Calculated properties

When tetragonal CuAl₃As₂Te₂ [P4̄m2, tetragonal] is calculated with r2SCAN+D3(BJ)-ATM, the atomic volume is 25 Å3/atom. We ran AM05 on monoclinic CaCdAg₄S₄ [C2/m, monoclinic] and found that its atomic volume is 20 Å3/atom. We ran SevenNet-l3i5 (machine-learned potential) on hexagonal ZrPdIn [P6₃/mmc, hexagonal] and found that its Hill shear modulus is 32.74 GPa, its Hill-averaged Young's modulus is 89.54 GPa, its Voigt-Reuss-Hill Poisson ratio ν_VRH is 0.367, its v_L (polycrystal) is 4.179 km s⁻¹, its aggregate shear-wave velocity V_S is 1.914 km s⁻¹ and its Debye temperature from elastic constants is 239.2 K. We ran GGA-PBEsol on Mg3BiI3 [Pm] and found that its crystal density is 3.946 g/cm^3, its average nearest-neighbor distance ⟨d_NN⟩ is 2.790 Å, its unit-cell parameter a is 7.515 Å, its b-axis lattice constant is 4.705 Å, its length of lattice vector c is 7.886 Å and its β (conventional cell) is 90.64 degrees. When cubic V₃Te [Pm3̄m, cubic] is calculated with HISS, the computed band gap is 0.0 eV. Measurements on unstrained InP (F-43m) find a volume of 25.27 Å³/atom (diffraction). When zinc blende InP [F4̄3m, cubic] (uniaxial [110] strain of +2.4%) is calculated with PET-MAD-S 1.6 (machine-learned potential), the atomic volume is 26 Å3/atom. When tetragonal RbMgSb [P4/nmm, tetragonal] is calculated with DFT-LDA, the atomic volume is 32 Å3/atom. When tetragonal Cd₅SeTe₄ [I4̄, tetragonal] is calculated with PET-OMAD-S (machine-learned potential), the minimum optical phonon frequency ω_min at the Γ point (imaginary modes negative) is 40.24 1/cm, the κ_l,avg (300 K) is 4.600 W/(m·K), the lattice contribution to the thermal conductivity normal to the c axis at 300 K is 4.621 W/(m·K), the lattice contribution to the c-axis thermal conductivity at 300 K is 4.559 W/(m·K) and the lattice thermal conductivity (κ_xx + κ_yy + κ_zz)/3 at 300 K with one isotope per element is 4.653 W/(m·K). When cubic Cu₃PO₄ [P4̄3m, cubic] is calculated with HSE (remark: doubtful), the computed band gap is 1.2 eV. We ran r²SCAN on Fe2Rh [Fd-3m] and found that its atomic volume is 13 Å3/atom. When rhombohedral BaCuZnAl [R3m, rhombohedral] is calculated with r²SCAN, the crystal density is 5.069 g/cm^3, the average nearest-neighbor distance ⟨d_NN⟩ is 2.712 Å, the unit-cell parameter a is 4.351 Å, the length of lattice vector c is 17.57 Å and the mean Ba-site bond distance (CN = 14) is 3.666 Å. We ran r²SCAN on TiMnRhGe [F-43m] (on the lattice of TiMnRhSn) (remark: doubtful) and found that its average nearest-neighbor distance ⟨d_NN⟩ is 2.673 Å and its mean Ge-site bond distance (CN = 8) is 2.673 Å. We ran r²SCAN on tetragonal TaIr₄Al₅ [P4/mmm, tetragonal] and found that its E_form is -0.9 eV atom⁻¹. In experiments on SrTiN2 (P4/nmm), the band gap is 1.63 eV (polycrystal, optical absorption edge). When SrTiN2 [P4/nmm] is calculated with ωB97X, the computed band gap is 6.6 eV. When rhombohedral Pb₃SnSe₄ [R3̄m, rhombohedral] is calculated with GGA-PBEsol, the E_form is -0.5 eV atom⁻¹. We ran LAK on orthorhombic CdPb₂S₃ [Immm, orthorhombic] (remark: doubtful: it includes the strain energy of another functional's geometry) and found that its E_form is -0.8 eV atom⁻¹.